Simulation summary

TmCuMo2O8 [C2/c] was studied in r2SCAN, where its phonon thermal conductivity κ_ph in the direction where it is highest, from the Boltzmann equation with r2SCAN at 300 K equals 3.51 W/m-K and its κ_L(isotopically pure)/κ_L(natural) − 1 (r2SCAN, 300 K) equals 0.3 %.

Within r2SCAN, a (1 0 -2)-oriented surface of monoclinic Mo2O8Si [P2/c] is found to have a surface formation energy of 0.3 J m⁻².

Ba3GaN3 [P63/m] was studied in strained cells' levels (r2SCAN, without spin-orbit coupling), where its hole deformation potential Ξ_h equals 1.1 eV.

Na2AlF5 [Cmcm] was studied in HSE06, where its calculated energy band gap equals 8.8 eV.

Within r2SCAN+rVV10, calibrated, Tb3CuSnSe7 [P63] is found to have a ¹¹⁹Sn isomer shift of 1.64 mm/s.

Within r2SCAN, tetragonal potassium aluminum germanide (KAl2Ge2) [I4/mmm] is found to have a cell volume per atom of 24 Å³/atom.

A (0 0 1)-oriented surface of orthorhombic silicon monoselenide [Pnma] was studied in r2SCAN+rVV10, where its surface formation energy equals 0.1 J m⁻².

chalcopyrite CuGaTe2 [I-42d] was studied in r2SCAN, where its bulk modulus B_0 equals 55 GPa. Experiment gives CuGaTe2 (I-42d) a bulk modulus of 51.5 GPa (from speeds of sound).

pyrochlore erbium hafnate was studied in r2SCAN, where its bulk modulus B_0 equals 188 GPa.

Within an optimally tuned hybrid (PBE-based), triclinic cesium indium sulfide (Cs4In2S5) [P-1] is found to have an optimally tuned short-range exact-exchange fraction of 33.2 % and a Wannier spread Ω of the orbital used for tuning of 2.72 Å².

cubic lanthanum gadolinium oxide (La3GdO) [Pm-3m] (temperature: 300, mass of: O, mass: 64.0) was studied in Boltzmann equation in r2SCAN, with O's mass set to 64 (remark: without scattering by electrons or spins; metallic, and in good metals electrons carry most of the heat; the lattice part leaves out scattering by electrons, so may be too high), where its directionally averaged κ_L at 300 K from the r2SCAN phonon BTE with one element's mass altered equals 4.90 W/m-K, its phonon thermal conductivity κ_ph in the highest-κ direction at 300 K, from the Boltzmann equation with r2SCAN and a modified mass for one element equals 4.90 W/m-K, its lowest directional κ_L at 300 K (r2SCAN, phonon BTE, mass of one element altered) equals 4.90 W/m-K, its κ_L,max/κ_L,min at 300 K (r²SCAN, BTE, mass of one element modified) equals 1.00, its mean phonon thermal conductivity of the isotopically pure crystal at 300 K from the Boltzmann transport equation in r2SCAN, with the mass of one element altered equals 4.95 W/m-K and its κ_ph,a (300 K, r2SCAN BTE, modified mass for one atomic species) equals 4.90 W/m-K.

Within r2SCAN+rVV10, CsV3O8 [P21/m] is found to have a cell volume per atom of 14 Å³/atom.

monoclinic La7Ir5 intermetallic [C2/m] was studied in optB86b-vdW, where its cell volume per atom equals 27 Å³/atom.

inverse perovskite GeOSr3 [Pnma] was studied in Boltzmann equation in r2SCAN, where its proportion of κ_L due to wave-like phonon tunnelling at 300 K (Boltzmann equation, r2SCAN) equals 15.38 %, its κ_L anisotropy (max/min) at 300 K from the r²SCAN phonon BTE equals 1.08, its lattice thermal conductivity along the least conductive direction at 300 K (BTE, r2SCAN) equals 1.94 W/m-K, its average relative linewidth ⟨Γ/ω⟩ at 300 K from the r2SCAN phonon Boltzmann equation equals 2.81 % and its r2SCAN direction-averaged lattice thermal conductivity κ_L at 300 K equals 2.01 W/m-K.

Within r2SCAN, Bi5O2S5 [C2/m] is found to have a cell volume per atom of 23 Å³/atom.

Within r2SCAN+rVV10, Cu2CdSnSeS3 [Cm] is found to have a phonon thermal conductivity κ_ph in the direction where it is highest, from the Boltzmann equation with r2SCAN at 300 K of 5.84 W/m-K.